## CdSnSSe, atomically thin sheet
PET-MAD-S 1.6 (machine-learned potential) results
remark: doubtful: it relaxed to a cell whose proportions differ from the given one's by over 8%; without LO-TO splitting
maximum zone-center phonon frequency (no LO-TO splitting): 279 cm⁻¹

## NbBiC2 in R3m
PBE+D3(BJ) results
remark: without LO-TO splitting
maximum zone-center phonon frequency (no LO-TO splitting): 704 cm⁻¹

## Bi4Te2Se in R-3m, +1.6% uniaxial strain along [1-100], other dimensions held
PBE+D3(BJ) results
remark: without LO-TO splitting
maximum zone-center phonon frequency (no LO-TO splitting): 138 cm⁻¹

## K2MnCoF6 in P4/mmm
DFT (PBEsol) results
remark: not the ground state; without LO-TO splitting
maximum zone-center phonon frequency (no LO-TO splitting): 434 cm⁻¹

## In3As2Sb in P3m1
DFT (PBEsol) results
remark: without LO-TO splitting
maximum zone-center phonon frequency (no LO-TO splitting): 208 cm⁻¹

## InAgSTe in I212121
PBE+D3 results
remark: without LO-TO splitting
maximum zone-center phonon frequency (no LO-TO splitting): 287 cm⁻¹

## Ba2BiSbO6 in P4/mmm
CHGNet 0.3.0 (machine-learned potential) results
remark: without LO-TO splitting
maximum zone-center phonon frequency (no LO-TO splitting): 544 cm⁻¹

## cubic Laves phase Mo2Hf
DFT (LDA) results
remark: without LO-TO splitting
maximum zone-center phonon frequency (no LO-TO splitting): 360 cm⁻¹

## zinc-blende aluminum antimonide
MACE-MPA-0+D3(BJ) (machine-learned potential) results
remark: without LO-TO splitting
maximum zone-center phonon frequency (no LO-TO splitting): 291 cm⁻¹
experiment: highest zone-centre phonon 319 cm⁻¹ (infrared reststrahlen reflectivity)

## CoNiB2 in P21/m
MACE-MPA-0 (machine-learned potential) results
remark: without LO-TO splitting
maximum zone-center phonon frequency (no LO-TO splitting): 692 cm⁻¹

## SnCdSe2 in R-3m
PET-OMat-S (machine-learned potential) results
remark: without LO-TO splitting
maximum zone-center phonon frequency (no LO-TO splitting): 133 cm⁻¹

## GeTi2O6 in C222
MACE-MPA-0 (machine-learned potential) results
remark: without LO-TO splitting
maximum zone-center phonon frequency (no LO-TO splitting): 925 cm⁻¹

## Ir3PdGeSi3 in Pm
PET-OMat-S (machine-learned potential) results
remark: without LO-TO splitting
maximum zone-center phonon frequency (no LO-TO splitting): 406 cm⁻¹

## rock-salt lanthanum arsenide in Fm-3m
DFT (PBEsol) results
remark: without LO-TO splitting
maximum zone-center phonon frequency (no LO-TO splitting): 130 cm⁻¹

## BaTiO3 in P4mm, on the lattice of PbTiO3
DFT (PBE) results
remark: without LO-TO splitting
maximum zone-center phonon frequency (no LO-TO splitting): 689 cm⁻¹
experiment: unstrained BaTiO3 (tetragonal perovskite, P4mm): highest zone-centre phonon 520 cm⁻¹ (powder, 300 K, Raman spectroscopy)

## Sc2O3 (scandium oxide) in R-3c, at 4 GPa
DFT (PBEsol) results
remark: without LO-TO splitting
maximum zone-center phonon frequency (no LO-TO splitting): 655 cm⁻¹
experiment: Sc2O3 (Ia-3) at ambient pressure: highest zone-centre phonon 669 cm⁻¹ (powder, Raman)